How well do first-principles methods describe YbZn2P2 (P-3m1)?

### Lattice constant a
| source | value | notes |
|---|---|---|
| DFT-PBEsol | 3.98 Å | calculated |
| expt. | 4.035 Å | diffraction |

### Volume
| source | value | notes |
|---|---|---|
| DFT-PBEsol | 17.83 Å³/atom | calculated |
| DFT-r2SCAN | 18.43 Å³/atom | calculated |
| MACE-MPA-0 (machine-learned potential) | 18.96 Å³/atom | calculated |
| DFT-HSE06 | 19.21 Å³/atom | calculated |
| mBEEF | 18.82 Å³/atom | calculated |
| expt. | 19.02 Å³/atom | diffraction |